DFT results

Task: estimate the SevenNet-l3i5 (machine-learned potential) result for scandium indium gallium oxide (ScIn₂GaO₆) (R3) ((101̄0)-plane biaxial strain: -1.5%).
Answer: energy relative to the unstrained cell 4.145 meV/atom and mean in-plane stress, positive in tension -3.687 GPa

Task: estimate the SevenNet-0 (machine-learned potential) result for barium lanthanum copper oxide (BaLaCu₂O₆) (P4/mmm).
Answer: shear modulus (Hill average) 57.28 GPa, Young's modulus (Hill average) 151.3 GPa, elastic constant C11 213.6 GPa, elastic constant C12 109.8 GPa, elastic constant C13 104.4 GPa and elastic constant C33 205.3 GPa

Q: What does r²SCAN give for CaCl2-type platinic oxide ((001)-plane biaxial strain: +1.2%)?
A: The energy relative to the unstrained cell is 3.464 meV/atom and the mean in-plane stress, positive in tension is 4.558 GPa.

Q: What does PET-MAD-S 1.6+D3(BJ) (machine-learned potential) give for Ga₄PAs₂Sb (Cm)?
A: The bulk modulus is 65 GPa.

Task: estimate the LDA result for calcium manganese oxide (CaMnO₃) (P6₃/mmc) (remark: not the ground state).
Answer: lattice constant a 5.212 Å, lattice constant c 8.899 Å, density 4.537 g/cm³, mean distance to the nearest neighbour 1.993 Å and shortest distance from Mn to another atom 1.819 Å

Q: What does r²SCAN give for AgCu₂Ga intermetallic (P4/mmm) (+3% equibiaxial strain in (001), other strain components zero) (remark: doubtful)?
A: The energy relative to the unstrained cell is 18.40 meV/atom.

Q: What does PBE give for SiGe₃O₈ (C2) ([010] axis strained uniaxially by -2%)?
A: The hole mass (harmonic mean over directions) is 2.607 m_e.

Measurements on Al0.25Ga0.75N (alloy) find an optical gap of 4.2 eV (film, nanostructure, 10 K, approximate absorption edge, waveguide layer in GaN quantum dot heterostructure, photoluminescence excitation).
Q: What does r²SCAN+rVV10 give for gallium aluminum nitride (Ga₃AlN₄) (P3m1)?
A: The theoretical band gap is 2.8 eV.

Q: What does PBE+D3(BJ) give for AlB₆N₇ (Fmm2) (external pressure of 4 GPa)?
A: The mean electron effective mass is 0.50 electron masses.

Task: estimate the PBEsol0 result for SiGe (Cm) (external pressure of 1.5 GPa).
Answer: theoretical smallest direct gap 2.163 eV

In experiments on Gd2O3 (cubic, Ia-3), the band gap is 5.4 eV.
Q: What does HSE06 give for hexagonal gadolinium sesquioxide (P3̄m1)?
A: The theoretical band gap is 5.5 eV.

Task: estimate the LDA result for TiAsCl (P3m1) ((0001)-plane biaxial strain: +0.5%).
Answer: energy relative to the unstrained cell 0.426 meV/atom and mean in-plane stress, positive in tension 0.691 GPa

Q: What does PET-OMat-S (machine-learned potential) give for tin tungsten oxide (SnWO₅) (Pmn2₁) ([001] axis strained uniaxially by -2.4%)?
A: The volume is 14 Å³ per atom.

Q: What does PBE give for GeSi₃O₈ (C2/m) ((100)-plane biaxial strain: +1%)?
A: The hole mass (harmonic mean over directions) is 1.299 m_e, the energy relative to the unstrained cell is 2.524 meV/atom and the mean in-plane stress, positive in tension is 5.114 GPa.

Q: What does r²SCAN give for Sb2MnO5 (Cmc21)?
A: The largest spin moment on one atom is 4.410 μB.

Q: What does r²SCAN+D3(BJ)-ATM give for Sn₄S₃Se₅ (Cm) ((100)-plane biaxial strain: +2%)?
A: The theoretical smallest direct gap is 0.775 eV.

In the lab, Ge2SSe (alloy, Pnma) shows a band gap of 1.38 eV (polarised absorption and photoreflectance).
Q: What does GLLB-SC give for Ge₂SSe (P2₁/c)?
A: The theoretical band gap is 1.7 eV.

Q: What does PBEsol give for gallium aluminum oxide (GaAl₃O₆) (R3̄) ((0001)-plane biaxial strain: +1%)?
A: The volume is 10 Å³ per atom.

Q: What does PBEsol give for Ge2Si3C5 (P3m1) (+1.5% biaxial strain in the (0001) plane)?
A: The energy relative to the unstrained cell is 8.002 meV/atom and the mean in-plane stress, positive in tension is 7.685 GPa.

Q: What does PET-OMat-S (machine-learned potential) give for Fe₄Pt intermetallic (I4/mmm)?
A: The volume is 13 Å³ per atom.

Task: estimate the PBE result for cadmium zinc tin antimonide (CdZnSn₂Sb₄) (I4̄) ([100] axis strained uniaxially by -3%).
Answer: energy relative to the unstrained cell 3.295 meV/atom and uniaxial stress, positive in tension -0.990 GPa

Task: estimate the PBEsol result for a freestanding sheet of In₃Al₂GaSe₄Te₂ (uniaxially strained by +0.75% along a shortest lattice vector).
Answer: electron affinity 4.1 eV

Task: estimate the r²SCAN result for Hg₅SeTe₄ (I4/mmm).
Answer: formation energy -0.1 eV per atom

Task: estimate the WC result for yttrium thallium zinc phosphide (Y₃TlZnP₄) (P4̄3m) ((001)-plane biaxial strain: -1.6%).
Answer: volume 29 Å³ per atom